DFT results

1. CsRbPtI6 (space group F-43m): PET-MAD-S 1.6 (machine-learned potential) formation energy -1.11 eV/atom
2. Nb3V2N5 (010) surface (space group Amm2), 7.1 Å thick film: PBEsol work function 4.07 eV
3. GeSSe (space group P3m1), sheet, 1 layer: r2SCAN+D3(BJ) (remark: doubtful) electron affinity 5.87 eV
4. TaNb2N3 (space group P-6m2), O_N (next to 6 Nb), 8.33% O substitution: r2SCAN density of states within about 0.4 eV of the Fermi level 0.097 states/eV per atom
5. InSe (010) surface (space group Pnnm), 22.2 Å thick film: PBE mean distance to the nearest neighbour 2.701 Å, distance between the film's outermost nuclei 19.32 Å, shortest distance between two atoms 2.681 Å
6. FeB (space group I41/amd): PBEsol volume 7.8 Å³/atom [measured: FeB (Pnma): volume 8.23 Å³/atom (300 K, diffraction)]
7. NaC (space group I41/acd), (110) surface, 7.1 Å film: PBEsol electron affinity 1.62 eV
8. 3C-GaP (110) surface, 17.3 Å thick film: HSE06@PBE electron affinity 4.03 eV [measured: electron affinity 3.74 eV ((110) face, photoemission ionisation energy less the band gap)]
9. TiTaSi4 (100) surface (space group Pmma), 5.3 Å thick film: PW91 density of states within about 0.2 eV of the Fermi level 0.406 states/eV per atom
10. KHg2 (space group Imma): r2SCAN density of states within about 0.4 eV of the Fermi level 0.452 states/eV per atom
11. Ru2Rh3NiAl6 (space group Pmmm): PBE volume 13.3 Å³/atom
12. InGaNAs (space group P3m1), Sn_As (4-fold site), 1 out of 8: PBEsol lattice constant a 3.722 Å, lattice constant c 12.69 Å, mean distance from the doped site to its 4 nearest neighbours 2.696 Å, change in volume per atom 0.621 %